When W5Nb2 [C2/m] is calculated with PBE, the V/N is 16.7 Å3/atom.
We ran SevenNet-l3i5 (machine-learned potential) on Nb2CN [R-3m] (+2.4% biaxial strain parallel to (0001)) and found that its V/N is 11.5 Å3/atom.
When VScSiGe [Pmc21] is calculated with PET-MAD-S 1.6 (machine-learned potential), the V/N is 15.9 Å3/atom.
We ran PET-OMAD-S (machine-learned potential) on GeSi2N4 [Cc] and found that its V/N is 10.2 Å3/atom.
When SnHfSrBaO6 [Pmmm] is calculated with PBE, the V/N is 14.3 Å3/atom.
When Ti3ZrHf2H6 [Pm] (-1.2% uniaxial deformation along [001]) is calculated with PBE, the V/N is 11.3 Å3/atom.
We ran LAK on SnPb3O [Pm-3m] and found that its V/N is 27.9 Å3/atom.
When SiSn [P3m1] is calculated with MACE-MPA-0 (machine-learned potential), the V/N is 27.3 Å3/atom.
When ZrNbO4 [P-4m2] (+2.4% biaxial strain parallel to (001)) is calculated with PBEsol, the V/N is 11.1 Å3/atom.
We ran PBE on Se [Pmc21] (at p = 4.5 GPa) and found that its V/N is 21.5 Å3/atom. As measured, Se (P21/c) at ambient pressure has a volume of 29.25 Å³/atom (150 K, diffraction).
We ran PBE on SnZn4CoSm2 [Cmcm] and found that its V/N is 20.0 Å3/atom.
We ran r2SCAN on SnGeSb4Se8 [Cm] (+3% biaxial strain parallel to (010)) and found that its V/N is 31.1 Å3/atom.
We ran rev-vdW-DF2 on CdGe3Cu2O6 [P4mm] and found that its V/N is 13.7 Å3/atom.
When 4H-SiC [P63mc] (at p = 7.5 GPa) is calculated with PET-MAD-S 1.6 (machine-learned potential), the V/N is 10.0 Å3/atom. As measured, SiC (51-layer polytype, R3m) at ambient pressure has a volume of 10.34 Å³/atom (diffraction).
When HfCo6Si2Ge4 [P-6m2] is calculated with MACE-MPA-0 (machine-learned potential), the V/N is 12.9 Å3/atom.
We ran CHGNet 0.3.0 (machine-learned potential) on wurtzite AlSb and found that its V/N is 30.0 Å3/atom. In the lab, AlSb (F-43m) shows a volume of 28.86 Å³/atom (diffraction).
When Al2GaP3 [Cmc21] (Cmc21 site ordering, fraction of unlike pairs = 33%) is calculated with PBE, the V/N is 20.9 Å3/atom.
When FeTeSe [Pmn21] (-1.5% uniaxial strain along [010]) is calculated with PET-OMat-S (machine-learned potential), the V/N is 18.8 Å3/atom.
When RbK3SeTe4 [Imm2] (-1% biaxial strain parallel to (001)) is calculated with PET-OMat-S (machine-learned potential), the V/N is 43.4 Å3/atom.
When GaZn3Ni3Sb [Amm2] is calculated with LDA, the V/N is 13.2 Å3/atom.
We ran r2SCAN on alpha-PbO2-type ZnF2 and found that its V/N is 11.4 Å3/atom. In experiments on ZnF2 (P42/mnm), the volume is 11.56 Å³/atom (diffraction).
We ran PBEsol on PbGe [P63/mmc] (at p = 4.5 GPa) and found that its V/N is 25.0 Å3/atom.
When InGa3Te2Se2 [P3m1] (+2% uniaxial strain along [0001]) is calculated with PBE+D3(BJ), the V/N is 28.7 Å3/atom.
We ran PBE on GeSi2O6 [C222] (-1% biaxial strain parallel to (001)) and found that its V/N is 14.8 Å3/atom.
We ran r2SCAN on wurtzite SiGe and found that its V/N is 21.3 Å3/atom.
We ran PBE on Fe2Co3Ni3 [Pmmm] (+2.4% uniaxial strain along [100]) and found that its V/N is 11.1 Å3/atom.
When 1T-HfS2 [P-3m1] (-1.5% biaxial strain parallel to (0001)) is calculated with LDA, the V/N is 20.1 Å3/atom.
When PtCo3Si8 [Pmmm] is calculated with PET-OMat-S (machine-learned potential), the V/N is 13.7 Å3/atom.
When Tl2ClBr [R-3m] is calculated with PBEsol, the V/N is 33.2 Å3/atom.
We ran r2SCAN on Ga2PAs [P-4m2] and found that its V/N is 21.5 Å3/atom.
When 2H-CuAlO2 [P63/mmc] (-3.6% biaxial strain in the (0001) plane) is calculated with optB88-vdW, the V/N is 9.6 Å3/atom. When unstrained CuAlO2 (P63/mmc) is measured, the volume is 9.99 Å³/atom (diffraction).
When Al5In3N8 [P3m1] (+3% uniaxial deformation along [0001]) is calculated with PBEsol, the V/N is 12.5 Å3/atom.